HfTiAg4Al2 (P-6m2, No. 187)
functional: BEEF-vdW
V/N: 18.4 Å^3/atom

Hf2SnNbSe8 (P3m1)
functional: DFT (r2SCAN)
remark: doubtful: it includes the strain energy of another functional's geometry
E_f: -1.10 eV/atom

In2O3 (C2/m, No. 12)
functional: PET-OMAD-S (machine-learned potential)
lowest zone-centre optic mode frequency (negative when imaginary): 62.85 1/cm

TiSi (P4/mmm, No. 123)
functional: OFR2
V/N: 14.2 Å^3/atom

CdSiN2 (I-42d, No. 122), +2.4% (001) biaxial strain
functional: DFT-PBEsol
lowest zone-centre optic mode frequency (negative when imaginary): 119.4 1/cm
one-third of the trace of the high-frequency dielectric tensor: 5.925
orientationally averaged refractive index in the long-wavelength limit: 2.434
birefringence (ne − no): -0.072

NbSiAs (P4/nmm), -3% biaxial strain in the (110) plane, other dimensions held
functional: DFT (r2SCAN)
room-temperature resistivity: 31.1 uOhm cm
observed: unstrained NbSiAs (P4/nmm): resistivity 410 μΩ cm (300 K)

NaRhO2 (R3m)
functional: DD-r2SCANH
calculated band gap: 3.15 eV
observed: NaRhO2 (R-3m): band gap 1.8 eV (298 K, UV-vis diffuse reflectance)

CsRbK2OI2 (I4mm, No. 107)
functional: N12
G_VRH: 4.28 GPa
polycrystalline Young's modulus (Hill): 11.19 GPa
elastic modulus C11: 23.70 GPa
elastic modulus C12: 9.08 GPa
elastic modulus C13: 3.46 GPa

In2Ga5N7 (R3m, No. 160)
functional: DFT-PBEsol
incompressibility: 167 GPa

MnPtO3 (R-3)
functional: DFT (r2SCAN)
lowest zone-centre optic mode frequency (negative when imaginary): 146.8 1/cm

ZrMo2O8 (Pmn2_1, No. 31), +0.8% (001) biaxial strain
functional: MACE-MPA-0 (machine-learned potential)
V/N: 20.4 Å^3/atom
observed: unstrained ZrMo2O8 (Pmn21): volume 17.87 Å³/atom (diffraction)

CaRuPdIn (F-43m, No. 216)
functional: WC
V/N: 18.0 Å^3/atom